With TPSS, we obtain for Sn2CSi (P-4m2) an average volume per atom of 22 A^3/atom.
With DFT-PBE, we obtain for ZrCu2Hg (Fm-3m) an average volume per atom of 16 A^3/atom.
With WC, we obtain for cubic strontium zirconate (Pm-3m) an average volume per atom of 14 A^3/atom. As measured, SrZrO3 (Pnma) has a volume of 13.79 Å³/atom (diffraction).
With DFT-PBEsol, we obtain for Cu2Cd (P63/mmc) (+2% uniaxial strain along [11-20]) an average volume per atom of 14 A^3/atom.
Calculations on BaPbZr2O6 (P4/mmm) with LDA+U yield an average volume per atom of 14 A^3/atom.
Calculations on Pd3Bi2O2 (R-3m) with DFT-PBEsol yield an average volume per atom of 19 A^3/atom.
With DFT-PBEsol, we obtain for manganese metagermanate ilmenite (at 5 GPa) an average volume per atom of 10 A^3/atom. In the lab, MnGeO3 (Pbca) at ambient pressure shows a volume of 12.07 Å³/atom (diffraction).
With DFT-PBE, we obtain for Ba2AgSb (Fm-3m) (-1% biaxial strain in the (110) plane) an average volume per atom of 36 A^3/atom.
Calculations on PtCoOSe (R3m) (-3% axial strain in the [11-20] direction) with DFT-PBE yield an average volume per atom of 14 A^3/atom.
Calculations on PbAl2ZrO6 (R32) with DFT-PBE yield an average volume per atom of 11 A^3/atom.
Calculations on trigonal tellurium (P3121) (+2% equibiaxial strain in (0001)) with PBE+D4 yield an average volume per atom of 33 A^3/atom. Experimentally, unstrained Te (P3121) has a volume of 33.94 Å³/atom (diffraction).
With DFT-PBEsol, we obtain for aluminum (Al) an average volume per atom of 16 A^3/atom. In the lab, it shows a volume of 16.60 Å³/atom (diffraction).